Computed values

According to DFT-LDA, IrPTe (#198) has an E_form of -0.59 eV per atom. At the hybrid DFT (HSE06) level, CsPbO6I (#149) (under 5 GPa pressure) shows a calculated band gap of 3.30 eV. At the HSE06+BSE level, ordered Mg0.75Zn0.25O (#139) shows a BSE refractive index at 589 nm of 1.885. At the vdW-DF-cx level, monoclinic wolframite-type CuWO4 (P2/c) (+3% biaxial strain in the (010) plane) (remark: not the ground state; doubtful: the run may have ended in a false, metastable or unconverged electronic or spin state) shows a density of states N(E) averaged over approximately E_F ± 0.4 eV of 0.406 states/eV per atom and a maximum spin magnetic moment on a single atom of 0.000 Bohr magnetons. As measured, unstrained CuWO4 (P-1) has an ordered moment of 0.67 μB (for Cu). At the DFT (r2SCAN) level, Zn2SiO4 (Cmmm) shows an E_form of -2.06 eV per atom. In experiments on Zn2SiO4 (willemite, R-3), the formation enthalpy is -1636.5 kJ/mol (298 K). According to PET-OMAD-S (machine-learned potential), AgCuAl2S4 (#121) has an isotropic shear modulus μ (Hill approximation) of 25.95 GPa, a Young's modulus E in the Hill approximation of 70.26 GPa, a C11 of 101.9 GPa, a C12 of 71.31 GPa, a C13 of 68.04 GPa and a C33 of 101.7 GPa. At the DFT (r2SCAN) level, CsKTl2Pb2 (#99) shows a C44 of 4.32 GPa, a ν_VRH of 0.293, a polycrystalline longitudinal sound velocity of 1.802 km/s, a transverse wave speed c_T in a polycrystalline solid of 0.976 km/s and a Debye temperature Θ_D from the average sound velocity of 94.75 K. At the hybrid DFT (HSE06) level, Sn4SSeTe2 (#25) (using the Pb4SSeTe2 cell parameters) shows a calculated smallest valence-to-conduction band gap at the same k-point of 0.232 eV. According to DFT (r2SCAN), Mg2CdP2 (#156) has a directionally averaged hole effective mass (harmonic mean) of 0.335 m_0. According to DFT (r2SCAN), InGa2Al2As5 (#8) has an E_form of -0.50 eV per atom. At the MACE-MPA-0 (machine-learned potential) level, BaMgO2 (#129) (remark: without LO-TO splitting) shows a maximum zone-center phonon frequency (no LO-TO splitting) of 501 cm^-1. According to HISS, Cu2HgSnTeSe3 (#8) has a calculated band gap of 0.76 eV.